Computed values

GFN1-xTB (tight binding) run on trigonal PbGe₁₂Si₃ in P3m1, trigonal finished: DOS near EF (about ±0.4 eV) = 0.116 states/eV per atom, G_Hill = 28.15 GPa, modulus of elasticity (Hill average) = 73.99 GPa, C11 = 105.8 GPa, C12 = 48.45 GPa, C13 = 42.06 GPa
GAM run on monoclinic Ca₃NF₃ in P2₁/m, monoclinic (remark: doubtful: it includes the strain energy of another functional's geometry) finished: formation energy = -2.6 eV per atom
GGA-PBEsol run on triclinic In₃GaS₂Se₄ in P1, triclinic finished: bulk modulus K = 26 GPa
PET-MAD-S 1.6 (machine-learned potential) run on Rb2LuScS4 in P-3m1 finished: V/N = 25 Å³ per atom
WC run on HgRhNiIn in F-43m finished: formation energy = -0.1 eV per atom
GGA-PBEsol run on orthorhombic Cs₂Cu₂SSe in Amm2, orthorhombic finished: ε(0) = 8
GGA-PBEsol run on WPtAu in P4/nmm finished: density = 20.09 g/cc, average nearest-neighbour interatomic distance = 2.724 Å, a = 2.779 Å, c-axis lattice parameter = 12.33 Å, mean Au-site bond distance (CN = 12) = 2.876 Å
optB88-vdW run on trigonal TiWS₃Se in P3m1, trigonal finished: DOS near EF (about ±0.2 eV) = 0.412 states/eV per atom
GGA-PBEsol run on orthorhombic PtNiGeSi in Pmc2₁, orthorhombic finished: formation energy = -0.5 eV per atom
r²SCAN run on monoclinic ZnWO₄ in P2/c, monoclinic (remark: doubtful: two programs disagree under PBEsol) finished: mean phonon thermal conductivity κph at a temperature of 300 K = 4.478 W/(m K), average lattice thermal conductivity of the isotopically pure crystal at room temperature = 4.503 W/(m K) [experiment: thermal conductivity 4.76 W/(m K) (along a, 300 K, steady-state longitudinal heat flow)]
PET-OMAD-S (machine-learned potential) run on tetragonal Hf₂Ga in I4/mmm, tetragonal finished: G_Hill = 34.70 GPa, modulus of elasticity (Hill average) = 94.21 GPa, C11 = 128.3 GPa, C12 = 109.0 GPa, C13 = 100.4 GPa, C33 = 118.9 GPa
PET-MAD-S 1.6 (machine-learned potential) run on trigonal NaSrScF₆ in P312, trigonal finished: G_Hill = 23.10 GPa, modulus of elasticity (Hill average) = 60.74 GPa, C11 = 86.11 GPa, C12 = 45.60 GPa, C13 = 43.87 GPa, C33 = 61.52 GPa